First-principles data

Co2NiCu (P21/m), +3% uniaxial strain along [100], other dimensions held | DFT-HSE06 (remark: doubtful: the run may have ended in a false, metastable or unconverged electronic or spin state) | density of states within about 0.2 eV of the Fermi energy: 0.330 states/eV per atom | spin polarisation of the electronic states near the Fermi level: -40.51 % | largest on-site spin moment: 2.209 μB
Y3In3ZrTe8 (R-3m) | PET-OMAD-S (machine-learned potential) | Hill shear modulus: 21.93 GPa | Young's modulus E in the Hill approximation: 51.86 GPa | C11: 57.10 GPa | C12: 10.89 GPa | C13: 15.80 GPa | C33: 46.20 GPa
LaW2Si2C (P4/mmm) | vdW-DF2 | calculated bandgap: 0.00 eV
C6H18I2N2Pd (C2/m) | DFT-HSE06 | calculated minimum direct band gap: 2.867 eV
Ti5Ir3 (Im-3m) | DFT-HSE06 | density of states within about 0.2 eV of the Fermi energy: 0.674 states/eV per atom | Hill shear modulus: 73.15 GPa | Young's modulus E in the Hill approximation: 197.5 GPa | C11: 298.3 GPa | C12: 179.8 GPa | C44: 84.26 GPa
C20H16Cl4Cu4As4 (P-1) | HLE17 (remark: doubtful) | effective mass of electrons: 6.24 m0
NaLaHf2O6 (P4/mmm) | DFT-r2SCAN | volume: 13.5 Å³ per atom
TaNbVN3 (P3m1), +1.5% biaxial strain in the (0001) plane, other dimensions held | rev-vdW-DF2 | density of states within about 0.2 eV of the Fermi energy: 0.149 states/eV per atom | strain energy per atom: 10.87 meV atom⁻¹ | average in-plane normal stress (+ tensile, − compressive): 11.04 GPa
C2HgN2O2 (Cmce) | B1WC | calculated bandgap: 4.89 eV; vs experiment: optical gap = 4.4 eV (optical measurement)
OsTlI6 (R-3m) | DFT-r2SCAN | magnetization M: 0.00 μB/atom
BaYSi4 (P6/mmm) | DFT-r2SCAN | ρ: 4.259 g/cm³ | avg. NN distance r_NN: 2.655 Å | unit-cell edge length a: 4.095 Å | c: 18.18 Å | average distance from the Y site to its 12 nearest neighbors: 3.098 Å
In2Ga3As5 (Imm2), +1% biaxial strain in the (001) plane | DFT-r2SCAN | longest As bond length in the first coordination shell: 2.646 Å | strain perpendicular to the (001) plane: -0.976 %
YScO4 (Cm), +1% biaxial strain in the (001) plane | HSE06+BSE | lowest direct exciton binding energy: 1.059 eV | optical gap (lowest bright exciton): 4.362 eV | n(589 nm) with excitonic effects: 2.119
Zr3Fe2Au (P4/mmm) | BLYP | calculated bandgap: 0.00 eV
PdGa (Pm-3m) | PET-OMAD-S (machine-learned potential) | volume: 14.4 Å³ per atom; vs experiment: PdGa (P213): volume = 14.68 Å³/atom (295 K, diffraction)
CsAlSe2 (C2/c), on the lattice of CsGaSe2 | DFT-PBEsol | calculated minimum direct band gap: 2.759 eV
ordered Cd0.75Mg0.25S0.5Te0.5 (Pmm2) | DD-RSH-CAM | calculated minimum direct band gap: 1.876 eV
Ca2MgO2I2 (C2/m) | DFT-r2SCAN | median optical excitation energy: 7.440 eV
monoclinic In2Ge2O7 | HSE06+BSE | n(589 nm) with excitonic effects: 1.963
Fe5PbAl4 (P4/mmm) | DFT (LDA) (remark: doubtful: it includes the strain energy of another functional's geometry) | E_form: -0.11 eV per atom
VGe2 (P6222) | DFT-PBEsol | volume: 14.2 Å³ per atom
RuFeP4 (P2/m), +1% biaxial strain in the (001) plane | DFT-HSE06 | effective mass of electrons: 0.73 m0
TiMo2Si3C6 (P3m1) | OFR2 (remark: doubtful: it includes the strain energy of another functional's geometry) | E_form: -0.02 eV per atom
Al4ZrGeS10 (Amm2) | DFT-r2SCAN | volume: 20.7 Å³ per atom
MgCl2, two-dimensional (2D) nanosheet, +0.5% biaxial strain in its plane | HSE12s | ionisation energy: 9.43 eV
S (Pnnm), at 3 GPa | HSE06+D3(BJ) | calculated minimum direct band gap: 3.009 eV
SrLaInO4 (I4mm) | WC (remark: without LO-TO splitting) | highest optical phonon frequency at Γ: 707 cm⁻¹
C2H4N2Se2 (P21/c), at 0.5 GPa | r2SCAN+D3(BJ) (remark: doubtful) | harmonic mean of the directional hole effective masses: 1.866 m0
NaBe4Bi3 (R-3m) | DFT-PBEsol | volume: 21.4 Å³ per atom
ordered Ga1.5Al0.5NAs (Pm) | DFT-PBEsol | volume: 16.1 Å³ per atom
ordered K0.5Li0.5NbSe3 (R3) | SevenNet-0 (machine-learned potential) | bulk modulus B: 15 GPa
Ca2ScTaO6 (Fm-3m) | DFT-HSE06 (remark: doubtful: two programs disagree under PBEsol) | calculated bandgap: 4.76 eV